compound; space group; system; method; remark; atomic volume [Å3/atom]; measured
ScInGaN₃; P3m1, #156; uniaxial strain ∥ [11̄00]: +2.25%; DFT-PBE; -; 14.3; -
LiAlO2; P41212; -0.8% biaxial strain in the (001) plane; PET-MAD-S 1.6+D3(BJ) (machine-learned potential); -; 10.1; unstrained LiAlO2 (P41212): volume 10.52 Å³/atom (diffraction)
InPb₄Te₅; I4/mmm, #139; uniaxial strain ∥ [100]: -3%; GFN1-xTB (tight binding); -; 29.1; -
Cu2NbSbO6; R-3; -; DFT-PBE; -; 11.3; -
V2H; C2/m; -3% biaxial strain in the (001) plane; DFT-PBE; -; 9.4; -
ordered NaBr₀.₂₅Cl₀.₇₅; Pm3̄m, #221; -; revPBE+D3(BJ); -; 22.9; -
Sr₂Hg₂CTe; P6̄, #174; -; PBE+D4; -; 26.7; -
S; C2/m; -; DFT-PBE; doubtful; 19.8; S (Fddd): volume 25.76 Å³/atom (298 K, diffraction)